Calculated properties

- ordered Ge₀.₂₅Si₀.₇₅ [P4̄m2, tetragonal]: WC bulk modulus 85 GPa
- 1T-hafnium diselenide [P3̄m1, trigonal], under 1 GPa pressure: r2SCAN+rVV10 calculated band gap 0.64 eV; vs experimental value: HfSe2 (CdI2 type, P-3m1) at ambient pressure: band gap = 1.13 eV (indirect, optical absorption)
- AlTiBi₂O₆ [P4/mmm, tetragonal]: r²SCAN (remark: doubtful: it includes the strain energy of another functional's geometry) energy of formation -2.20 eV/atom
- PbLi₂NSb [P4/mmm, tetragonal]: PET-OMAD-S (machine-learned potential) energy of formation -0.01 eV/atom
- Bi₂TeI [R3̄m, rhombohedral], (0001) biaxial strain, ε = -1.5%: PBE+D3(BJ) (remark: doubtful: the gap is so narrow that the bands may be crossed or inverted) calculated smallest direct gap 0.032 eV
- ordered Na₀.₇₅Rb₀.₂₅F [Pm3̄m, cubic]: LDA (remark: doubtful) hole mass (harmonic mean over directions) 1.593 m_e
- Pt₂Fe₅Ru [Cmmm, orthorhombic]: PBE lattice constant a 7.405 Å, lattice constant b 7.540 Å, lattice constant c 3.754 Å, density 12.21 g/cm³, mean distance to the nearest neighbour 2.625 Å
- Ti₂HfBa₃O₉ [Pmm2, orthorhombic], (001) biaxial strain, ε = +0.8%: r²SCAN (remark: doubtful) hole mass (harmonic mean over directions) 1.296 m_e
- TaP [P-6m2], +2.4% biaxial strain in the (0001) plane: PBE lattice constant a 3.401 Å, lattice constant c 3.281 Å, density 10.71 g/cm³, mean distance to the nearest neighbour 2.559 Å, shortest distance from P to its first shell of neighbours 2.559 Å, longest distance from P to its first shell of neighbours 2.559 Å; vs experimental value: unstrained TaP (I41md): density = 11.143 g/cm³ (X-ray)
- TiHfO₂S₂ [Cmmm, orthorhombic]: PBEsol volume 15.2 Å³/atom
- RhW [P6̄m2, hexagonal]: LDA (remark: without LO-TO splitting) top optical phonon 188 cm-1
- ferberite (FeWO4) [P2/c], spins alternating (001) planes: PBE calculated band gap 0.00 eV
- PbGeSiN4 [Pm]: HSE06@PBE calculated smallest direct gap 1.560 eV
- cubic BaTiO3 [Pm-3m]: PBEsol bulk modulus 180 GPa; vs experimental value: bulk modulus = 200 GPa (cubic perovskite)
- CuMgO₂ [Pmn2₁, orthorhombic]: HSE06 net moment 0.25 μB/atom
- FeTi [Pm3̄m, cubic]: PBE volume 12.9 Å³/atom; vs experimental value: volume = 13.18 Å³/atom (diffraction)